DFT results

[HSE06 hybrid DFT] BaGeF6 (R-3m), on the lattice of BaSiF6: calculated band-gap energy = 8.74 eV
[HSE12s] orthorhombic Nb2Pd (#69), -0.5% isotropic strain within the (100) plane: calculated band-gap energy = 0.00 eV
[HSEsol] orthorhombic KLiCu2Br4 (#23): calculated band-gap energy = 3.31 eV
[evGW0@r²SCAN] cubic YPdAs (#216): calculated band-gap energy = 0.70 eV
[HSE06 hybrid DFT] rhombohedral CdLuAsS (#160): calculated band-gap energy = 1.62 eV
[HSE06 hybrid DFT] tetragonal La2CuO2 (#139), cell parameters taken from La2ZnO2: calculated band-gap energy = 0.00 eV
[GW (G0W0@r²SCAN)] cristobalite-type BAsO4 (I-4): calculated band-gap energy = 8.00 eV
[QSGW] rhombohedral Sn3SeS5 (#146): calculated band-gap energy = 2.55 eV
[HSEsol] hexagonal In2AlN3 (#186): calculated band-gap energy = 1.47 eV
[WC] rocksalt magnesia, uniaxial strain ε = +1.6% along [110]: calculated band-gap energy = 4.54 eV [experiment: unstrained MgO (Fm-3m): band gap 7.8 eV (direct)]
[HISS+SOC] rhombohedral CdZn4Se2Te3 (#160), uniaxial strain ε = -2% along [1-100]: calculated band-gap energy = 1.11 eV
[r²SCANh] tetragonal Cd2SiS4 (#121): calculated band-gap energy = 3.22 eV
[HSE06 hybrid DFT] rhombohedral K4ZnBiSb (#160): calculated band-gap energy = 1.20 eV
[DFT (PBEsol)] cubic ordered Al0.75In0.25As (#215): calculated band-gap energy = 1.31 eV
[DFT-LDA] monoclinic Hf2ZrS2Se4 (#12): calculated band-gap energy = 0.46 eV
[WC] rhombohedral CsBiS2 (#166): calculated band-gap energy = 1.19 eV [experiment: CsBiS2 (γ): band gap 1.1 eV]
[HSE06 hybrid DFT] monoclinic ZnCd2HgS3Se (#6): calculated band-gap energy = 1.41 eV
[optB86b-vdW] orthorhombic strontium aluminate (SrAl2O4) (#62), cell parameters taken from CaAl2O4: calculated band-gap energy = 4.61 eV [experiment: unstrained SrAl2O4 (P21): optical gap 6.5 eV (onset of fundamental absorption in VUV spectra)]
[HSE06 hybrid DFT] cubic YIr4In (#216), cell parameters taken from YNi4In: calculated band-gap energy = 0.00 eV
[WC] monoclinic ordered PtGe0.5Si0.5 (#8), cell parameters taken from Sn2GeSi: calculated band-gap energy = 0.00 eV
[r2SCAN meta-GGA] monoclinic Ga2S2Te (#9), ε = +3% along [100], all other strain components zero: calculated band-gap energy = 2.14 eV
[r²SCAN+D3(BJ)] rhombohedral TiAs2S6 (#146), +1.5% isotropic strain within the (0001) plane: calculated band-gap energy = 1.47 eV
[BEEF-vdW] NbAu4 (C2/m): calculated band-gap energy = 0.00 eV
[optB88-vdW] cubic Ti6MoSn (#200): calculated band-gap energy = 0.00 eV